Calculated properties

Task: estimate the HSE result for AgSn$_8$W$_7$O$_{32}$ in P1, triclinic.
Answer: theoretical energy band gap 1.2 eV

In the lab, RuSe2 (Pa-3) shows a density of 8.25 g/cm³ (pyrite) and a cohesive energy of 4.59 eV per atom (heats of formation).
Task: estimate the r²SCAN result for pyrite-type ruthenium diselenide.
Answer: volumetric mass density 8.08 g/cm3, ΔE vs. competing phases -186 meV per atom and E$_{coh}$ 4.31 eV/atom

Task: estimate the r²SCAN+rVV10 result for AgCdGaTe$_3$ in C222$_1$, orthorhombic.
Answer: V/N 32 Å^3/atom

Q: What does r²SCAN+rVV10 give for LiCuAl$_2$Te$_4$ in I$\bar{4}$, tetragonal?
A: The V/N is 28 Å^3/atom.

Task: estimate the r²SCAN result for Ba$_4$Lu$_6$O$_{13}$ in Iba2, orthorhombic.
Answer: V/N 17 Å^3/atom

Task: estimate the r²SCAN result for Ca47NiSn16O16 in Fmm2 (remark: the magnetic order is undecided).
Answer: magnetic moment 0.0 μB per atom

Q: What does r²SCAN give for Ba$_8$Zn$_7$Tc(CO$_3$)$_8$F$_{16}$ in Pm, monoclinic (remark: the magnetic order is undecided)?
A: The largest site-resolved magnetic moment is 1.80 μB, the magnetization is 0.04 T and the E(lowest non-FM order) − E(FM) is 0.0 meV per magnetic atom.

Task: estimate the RPBE result for the In$_5$Bi$_2$Te(001) surface in Cm, monoclinic (remark: relaxed again to a volume 11% larger than its try's).
Answer: RPBE-calculated adsorption energy E$_{ads}$ for CO -0.01 eV, RPBE-calculated adsorption energy E$_{ads}$ for COOH 0.35 eV and difference in adsorption energies ΔΔE_ads(CO − COOH) at the RPBE level -0.35 eV

Q: What does derived from HSE06, and from the study of doping limits (r²SCAN, against HSE06's band edges) give for CuHg$_2$BSe$_4$ in I$\bar{4}$, tetragonal?
A: The doping-limit window width is 0.49 eV.

Task: estimate the r²SCAN result for TaMn3Pt12 in P4/mmm.
Answer: shear modulus 96 GPa and modulus of elasticity 254 GPa

As measured, MoSe2 (P63/mmc) has a smallest direct gap of 1.42 eV (bulk). As measured, MoSe2 (R3m) has an optical gap of 1.54 eV (nanostructure, 1 layer, photoluminescence).
Q: What does HSE give for 3R-MoSe2 in R3m?
A: The theoretical smallest direct band-gap energy E$_g$,dir is 1.92 eV and the theoretical fundamental gap including spin–orbit effects is 1.32 eV.

Task: estimate the r²SCAN result for the TiNbSbO$_6$(31$\bar{1}$) surface in Cc, monoclinic.
Answer: E$_{surf}$ 0.9 J/m²

Q: What does r²SCAN give for the Ba$_2$Al$_3$Si(012) surface in Pmm2, orthorhombic?
A: The E$_{surf}$ is 0.8 J/m².

Q: What does r²SCAN give for Pt$_7$MoN$_{16}$ in R$\bar{3}$, rhombohedral?
A: The V/N is 10 Å^3/atom.

Task: estimate the r²SCAN result for Y$_2$InSe in P6$_3$/mmc, hexagonal.
Answer: B$_0$ 66 GPa

Q: What does r²SCAN give for the Zr$_3$NiAs$_2$(101) surface in Pnma, orthorhombic (NSP calculation)?
A: The work function Φ is 3.3 eV.

Task: estimate the r²SCAN result for LiGd$_5$ in Pmma, orthorhombic.
Answer: E$_f$ 0.1 eV/atom

Q: What does r²SCAN give for Gd2AuGe in Amm2?
A: The volumetric mass density is 9.95 g/cm3, the ΔE vs. competing phases is 2 meV per atom, the E$_{coh}$ is 4.74 eV/atom and the N(E$_F$) is 0.56 per eV per atom.

Q: What does r²SCAN, against HSE06's band edges give for interstitial F in BeGeN$_2$ in Pna2$_1$, orthorhombic?
A: The E$_C$ − E$_D$ is 3.53 eV, the E$_A$ − E$_V$ is 1.88 eV and the depth of the deepest CTL from the closest band edge is 1.88 eV.

Task: estimate the r²SCAN+U result for CaThV$_2$O$_8$ in I$\bar{4}$m2, tetragonal.
Answer: B$_0$ 122 GPa

Q: What does r²SCAN+rVV10 give for CaCrTeO$_6$ in P$\bar{3}$1c, trigonal?
A: The shear modulus is 57 GPa and the modulus of elasticity is 147 GPa.

Task: estimate the r²SCAN result for interstitial He in Mg$_3$NbRh$_4$ in Pmmm, orthorhombic.
Answer: change in total magnetic moment of the cell on adding one He atom 0.00 μB

Q: What does r²SCAN give for the perovskite YTiO$_3$(121) surface in Pnma, orthorhombic?
A: The E$_{surf}$ is 1.4 J/m².

Q: What does r²SCAN give for the Ca$_2$Ga$_3$(101) surface in Fdd2, orthorhombic?
A: The E$_{surf}$ is 0.9 J/m².

Task: estimate the r²SCAN, against HSE06's band edges result for interstitial N in Bi2Mo3O12 in P21/c.
Answer: E$_C$ − E$_D$ 1.83 eV, E$_A$ − E$_V$ 2.29 eV and depth of the deepest CTL from the closest band edge 1.83 eV

Experiment gives NbP (I41md) a bulk modulus of 207 GPa (synchrotron XRD in a diamond anvil cell).
Q: What does r²SCAN give for NbP (niobium monophosphide) in P$\bar{6}$m2, hexagonal?
A: The B$_0$ is 192 GPa.

Q: What does r²SCAN give for SrBiO$_2$Cl in Cmcm, orthorhombic?
A: The clamped-ion permittivity ε$_∞$ computed with the r2SCAN functional is 3.94.

Q: What does r²SCAN give for YScO$_2$(O$_2$) in Cm, monoclinic?
A: The volumetric mass density is 4.67 g/cm3, the ΔE vs. competing phases is 77 meV per atom and the E$_{coh}$ is 6.39 eV/atom.

Q: What does r²SCAN give for Mn$_5$Al in Cmmm, orthorhombic (NSP calculation)?
A: The volumetric mass density is 7.67 g/cm3, the E$_{coh}$ is 2.96 eV/atom and the N(E$_F$) is 1.496 per eV per atom.

Q: What does r²SCAN give for Bi$_2$TeS$_2$ in R3m, rhombohedral?
A: The shear modulus is 15 GPa and the modulus of elasticity is 37 GPa.

Q: What does r²SCAN, without spin-orbit coupling, over all directions give for Ag2ZnSiO4 in Pc?
A: The electron effective mass m* is 0.36 m₀.

Q: What does r²SCAN+U give for Co$_8$GaO$_4$(PO$_4$)$_3$F$_4$ in P1, triclinic?
A: The E$_f$ is -2.0 eV/atom.